{"formula": "In2PAs", "sg": "P3m1", "case": "-2.4% biaxial strain in the (0001) plane", "xc": "DFT (r2SCAN)", "V/N [Å³ per atom]": 26.2}
{"formula": "FeAuNi", "sg": "I4mm", "xc": "hybrid DFT (HSE06)", "V/N [Å³ per atom]": 14.2}
{"formula": "wurtzite indium nitride", "case": "under biaxial strain of -1.5% in the (10-10) plane", "xc": "DFT-PBEsol", "V/N [Å³ per atom]": 15.3, "experimental value": "unstrained InN (P63mc): volume = 15.39 Å³/atom (diffraction)"}
{"formula": "ZnInF6", "sg": "R-3", "xc": "PET-MAD-S 1.6 (machine-learned potential)", "V/N [Å³ per atom]": 12.9}
{"formula": "ordered Ba0.25Sr0.75NiSi", "sg": "I4mm", "case": "under 3 GPa", "xc": "DFT-PBEsol", "V/N [Å³ per atom]": 19.9}
{"formula": "In4AuAs5", "sg": "Imm2", "xc": "hybrid DFT (HSE06)", "V/N [Å³ per atom]": 27.6}
{"formula": "SbScO3", "sg": "R3m", "xc": "CHGNet 0.3.0 (machine-learned potential)", "V/N [Å³ per atom]": 15.6}
{"formula": "TaTiCo6", "sg": "P4/mmm", "xc": "DFT-PBEsol", "V/N [Å³ per atom]": 11.3}
{"formula": "BaCaBeSb2", "sg": "Cmc21", "xc": "DFT-PBEsol", "V/N [Å³ per atom]": 28.9}
{"formula": "BeZn4SSe4", "sg": "R3m", "xc": "hybrid DFT (HSE06)", "V/N [Å³ per atom]": 21.3}
{"formula": "AgPS", "sg": "Pnma", "case": "at 3 GPa", "xc": "DFT-PBEsol", "V/N [Å³ per atom]": 19.2}
{"formula": "Zr3O", "sg": "R-3c", "xc": "DFT-PBEsol", "V/N [Å³ per atom]": 17.4, "experimental value": "volume = 17.83 Å³/atom (diffraction)"}
{"formula": "strontium zinc oxide", "sg": "R-3m", "case": "under 3 GPa", "xc": "SCAN+rVV10", "V/N [Å³ per atom]": 17.8, "experimental value": "SrZnO2 (Pnma) at ambient pressure: volume = 13.90 Å³/atom (diffraction)"}
{"formula": "rhodium aluminide", "sg": "P2/m", "xc": "MACE-MPA-0 (machine-learned potential)", "V/N [Å³ per atom]": 14.0}
{"formula": "iron germanium sulfide", "sg": "I-42m", "xc": "DFT-PBEsol", "V/N [Å³ per atom]": 18.9}
{"formula": "MgZn2In2O6", "sg": "R3m", "xc": "DFT-PBEsol", "V/N [Å³ per atom]": 12.7}